Simulation summary

Formula; Symmetry; System; Functional; Remark; Result; observed
rhombohedral O8 Pb1 Rb2 Se2; R-3m; -; MACE-MPA-0 (machine-learned potential); without LO-TO splitting; highest-frequency Γ mode without LO–TO splitting 833 1/cm; -
rhombohedral Au1 P1 Sr2; R-3m; -; MACE-MPA-0 (machine-learned potential); without LO-TO splitting; highest-frequency Γ mode without LO–TO splitting 195 1/cm; -
MgHgTe2; I-42d; at 1 GPa; DD-RSH-CAM; -; theoretical smallest direct gap 1.839 eV; -
Au2Cu3; R-3m; -; MACE-MPA-0 (machine-learned potential); -; "elastic tensor component C44 27.93 GPa; isotropic Poisson ratio (VRH) 0.356; longitudinal sound velocity vl (polycrystalline) 3.636 km s⁻¹; aggregate shear-wave velocity VS 1.720 km s⁻¹; elastic Debye temperature θD 231.4 K"; -
orthorhombic As5 B2 Ga3; Imm2; -; BEEF-vdW; -; average volume per atom 20 Å3/atom; -
rhombohedral Al2 B3 N5; R3m; P = 20 GPa; evGW0@PBEsol; -; theoretical smallest direct gap 5.262 eV; -
monoclinic Ba1 Ca1 Ge1 S4; P2_1/m; -; PBEsol; -; directionally averaged hole effective mass (harmonic mean) 0.631 m_0; -
rhombohedral Be1 Cd3 S2 Se2; R3m; -; r2SCAN; -; "mass density 6.015 g/cc; mean distance to the closest neighbouring atom 2.652 angstrom; lattice parameter a 3.786 angstrom; unit-cell edge length c 37.91 angstrom; mean distance d_avg of the 6 nearest atoms from the Be site 2.530 angstrom"; -
orthorhombic Ba2 Ga1 Pd3; Pmm2; -; LDA; -; density of states N(E) averaged over approximately EF ± 0.2 eV 0.482 states/eV per atom; -
Cs2Ca2AsBi; P4mm; -; PET-OMAD-S (machine-learned potential); -; bulk modulus 18 GPa; -
rhombohedral La1 Na1 Se1 Te1; R-3m; -; r2SCAN; -; directionally averaged hole effective mass (harmonic mean) 1.411 m_0; -
LaNiIn2Si; Imm2; -; PBEsol; -; average volume per atom 21 Å3/atom; -
monoclinic ordered Sn0.125Ge0.125Si0.75; Cm; -; LDA; -; average volume per atom 21 Å3/atom; -
monoclinic Al2 Ca1 O4; P2_1/m; uniaxial [100] strain of -1.2%; r2SCAN; -; total (electronic + ionic) dielectric constant 10; -
Cd3Sb2; P-3m1; -; r2SCAN; -; ρ0λ along c 37.97 10⁻¹⁶ Ω m²; -
LiGaS2; I-42d; -; HSE06; -; lowest optical-branch frequency at the BZ center (negative for an imaginary mode) 123.6 1/cm; -
trigonal ordered Hf0.5Ti0.5SeTe; P-3m1; uniaxial [11-20] strain of +1.5%; HSE06+D3(BJ); -; theoretical band gap Eg 0.0 eV; -
Ni2In-type MnCoGe; -; (10-10) biaxial strain, ε∥ = +2.4%, ε⊥ = 0; r2SCAN; -; "density of states N(E) averaged over approximately EF ± 0.2 eV 0.375 states/eV per atom; spin polarisation near the Fermi level 1.13 %; highest spin magnetic moment among all atomic sites 3.745 μB; strain-induced change in total energy 13.71 meV/atom; direction-averaged in-plane stress σip (positive for tension) 6.832 GPa"; MnCoGe (hexagonal Ni2In-type, P63/mmc): ordered moment 2.4 μB (for Mn, NMR)
tetragonal Cu1 In3 N2 S2; P-4m2; -; HISS; -; average volume per atom 18 Å3/atom; -
orthorhombic Co4 Sn1 Y1; Cmmm; -; PBEsol; -; "isotropic Poisson ratio (VRH) 0.289; longitudinal sound velocity vl (polycrystalline) 5.115 km s⁻¹; aggregate shear-wave velocity VS 2.788 km s⁻¹; elastic Debye temperature θD 377.0 K"; -
tetragonal O8 Sb2 Sc1 Y1; I-4m2; -; PBEsol; -; "elastic tensor component C33 291.4 GPa; elastic tensor component C44 55.74 GPa; highest Γ-point phonon frequency of the simulation cell 819.9 1/cm; isotropic Poisson ratio (VRH) 0.349; longitudinal sound velocity vl (polycrystalline) 6.235 km s⁻¹; aggregate shear-wave velocity VS 2.999 km s⁻¹"; -
rhombohedral Al1 Na1 O6 Pb2; R3; -; r²SCAN+rVV10; -; average volume per atom 12 Å3/atom; -
monoclinic O8 Se1 Te3; C2; P = 8 GPa; HSE06; -; theoretical smallest direct gap 4.427 eV; -
orthorhombic Au1 Cl1 Rb2; Cmcm; uniaxial [010] strain of +1.2%; TM; -; average volume per atom 36 Å3/atom; -